DFT results

Formula & Symmetry & System & experiment & Method & off-diagonal fraction κ$_{OD}$/κ$_{L}$ at 300 K (phonon Boltzmann transport, MLFF) [%] & Proportion of heat-carrying phonon scattering due to 4-phonon interactions at 300 K (Peierls-Boltzmann equation, machine-learning force field) [%] & MLIP-BTE mean free path Λ$_{50}$ at 50% thermal conductivity accumulation at 300 K [nm] & κ$_{L}$ along a at 300 K (MLIP, BTE) [W/m-K] & Lattice thermal conductivity along the b axis at 300 K from the Boltzmann transport equation with a machine-learning potential [W/m-K] & MLIP-based BTE lattice thermal conductivity along c at 300 K [W/m-K] \\
\hline
tetragonal MgTiTeO$_{6}$ & P4$_{2}$nm & temperature: 300 & - & Boltzmann equation in PET-MAD, on a structure that the potential relaxed and DFT didn't & 3.48 & 2.8 & 61.8 & 13.60 & 13.60 & 13.33 \\
MgGeB2O6 & R-3 & temperature: 300 & - & Boltzmann equation in PET-MAD, on a structure that the potential relaxed and DFT didn't & 1.99 & 3.3 & 33.0 & 19.23 & 19.23 & 11.72 \\
HfTa4Ir4AuGaGe4 & I-4 & temperature: 300 & - & Boltzmann equation in PET-MAD, on a structure that the potential relaxed and DFT didn't & 1.16 & 3.0 & 82.9 & 11.12 & 11.12 & 12.20 \\
orthorhombic KCuO$_{2}$ & Cmcm & temperature: 300 & - & Boltzmann equation in PET-MAD, on a structure that the potential relaxed and DFT didn't & 6.47 & 20.9 & 4.9 & 1.03 & 1.31 & 9.05 \\
tetragonal MgAg$_{2}$SiPo$_{4}$ & I$\bar{4}$ & temperature: 300 & - & Boltzmann equation in PET-MAD, on a structure that the potential relaxed and DFT didn't & 3.82 & 22.4 & 52.8 & 1.23 & 1.23 & 1.31 \\
tetragonal Mg$_{3}$Sb$_{2}$ & I$\bar{4}$2d & temperature: 300 & Mg3Sb2 (P-3m1): thermal conductivity 1.55 W/(m K) (single crystal, in the basal plane, steady state below 300 K), thermal conductivity 1.4 W/(m K) (300 K) & Boltzmann equation in PET-MAD, on a structure that the potential relaxed and DFT didn't & 4.84 & 8.5 & 70.9 & 3.29 & 3.29 & 2.84 \\
trigonal AgCu$_{5}$O$_{3}$ & P$\bar{3}$m1 & temperature: 300 & - & Boltzmann equation in PET-MAD, on a structure that the potential relaxed and DFT didn't & 17.32 & 15.9 & 3.3 & 1.58 & 1.58 & 1.96 \\
RbBiS2 & C2/c & temperature: 300 & - & Boltzmann equation in PET-MAD, on a structure that the potential relaxed and DFT didn't & 13.41 & 13.5 & 10.1 & 0.76 & 0.55 & 1.31 \\
cubic Li$_{3}$Bi$_{3}$Te$_{2}$O$_{12}$ & Ia$\bar{3}$d & temperature: 300 & - & Boltzmann equation in PET-MAD, on a structure that the potential relaxed and DFT didn't & 52.55 & 9.8 & 12.5 & 1.33 & 1.33 & 1.33 \\
tetragonal NbVO$_{5}$ & P4/n & temperature: 300 & - & Boltzmann equation in PET-MAD, on a structure that the potential relaxed and DFT didn't & 7.73 & 10.7 & 19.8 & 5.94 & 5.94 & 3.27 \\
tetragonal Ca$_{2}$LaInTe$_{4}$ & I4/mmm & temperature: 300 & - & Boltzmann equation in PET-MAD, on a structure that the potential relaxed and DFT didn't & 5.93 & 15.9 & 13.8 & 3.20 & 3.20 & 2.32 \\
trigonal LiGa$_{3}$SnP$_{4}$ & P3m1 & temperature: 300 & - & Boltzmann equation in PET-MAD, on a structure that the potential relaxed and DFT didn't & 1.19 & 8.5 & 83.0 & 17.97 & 17.97 & 2.96 \\
orthorhombic Lu$_{2}$Br$_{5}$Cl & Pnc2 & temperature: 300 & - & Boltzmann equation in PET-MAD, on a structure that the potential relaxed and DFT didn't & 12.22 & 16.4 & 19.5 & 0.56 & 0.79 & 0.99 \\
orthorhombic MgMnF$_{4}$ & Cmmm & temperature: 300 & - & Boltzmann equation in PET-OMat, on a structure that the potential relaxed and DFT didn't & 3.79 & 10.1 & 14.4 & 7.31 & 8.66 & 12.93 \\
rhombohedral ScGe$_{2}$SbTe$_{6}$ & R3 & temperature: 300 & - & Boltzmann equation in PET-MAD, on a structure that the potential relaxed and DFT didn't & 2.00 & 6.0 & 56.5 & 4.44 & 4.44 & 0.66 \\
Sc2SnS5 & C2/m & temperature: 300 & - & Boltzmann equation in PET-MAD, on a structure that the potential relaxed and DFT didn't & 18.65 & 9.8 & 9.8 & 2.24 & 1.11 & 1.18 \\